TiZr2VN4 in P4mm | LDA | calculated bandgap 0.0 eV
ordered Ge0.25Si0.75O2 in #81 | HSE06@PBE | calculated bandgap 7.1 eV
niobium phosphide (NbP) in #109, -2% biaxial strain in the (110) plane | PBE0 | calculated bandgap 0.0 eV; vs expt.: unstrained NbP (I41md): band gap 0 eV (a metal, no gap)
α-Zr2N2S, +1.2% biaxial strain in the (11-20) plane | HSE06@PBE | calculated bandgap 1.6 eV; vs expt.: Zr2N2S (P63/mmc): optical gap 2.9 eV (film, nanostructure, 99 nm, ellipsometry)